Calculated properties

formula, space group, system, method, remark, ω_max(Γ) [cm-1], expt.
Al₆P₅As, C222, -, r2SCAN, without LO-TO splitting, 455, -
TaRu₃Ge₂ (tantalum ruthenium germanide), P4/mmm, +0.8% strain applied along the [001] axis, PBEsol, without LO-TO splitting, 255, -
bismuth vanadate, C2/m, fixed InVO₄ cell, r2SCAN, without LO-TO splitting, 950, "unstrained BiVO4 (monoclinic scheelite (clinobisvanite), C2/c): highest zone-centre phonon 826 cm⁻¹ (powder, Raman spectroscopy)"
Rb2SrO2, P-3m1, -, PBEsol+D3, doubtful: it relaxed to a cell whose proportions differ from the given one's by over 8%; without LO-TO splitting, 392, -
CoAl₂ intermetallic, Cmcm, -, PBEsol, without LO-TO splitting, 460, -
ordered Mg₀.₂₅Zn₀.₂₅Cd₀.₅Te, Cm, under biaxial strain of +1.5% in the (010) plane, r2SCAN, without LO-TO splitting, 253, -
ordered Cd₀.₅Zn₀.₅O, P6₃/mmc, -, PBEsol, without LO-TO splitting, 826, -
In₅AlN₆ (indium aluminum nitride), R3, -, r2SCAN, without LO-TO splitting, 635, -
HfZrW2Ge2, I4mm, on the lattice of HfZrV2Ge2, r2SCAN, without LO-TO splitting, 282, -
Nb2CrMn, Fm-3m, -, HSEsol, "doubtful: a missing or small moment may come from starting with too little spin, or none; without LO-TO splitting", 284, -
Cu3Sc3SeS5, P31m, -, r2SCAN, without LO-TO splitting, 409, -
MnIr, Cmmm, -, MACE-MPA-0 (machine-learned potential), not the ground state; without LO-TO splitting, 253, -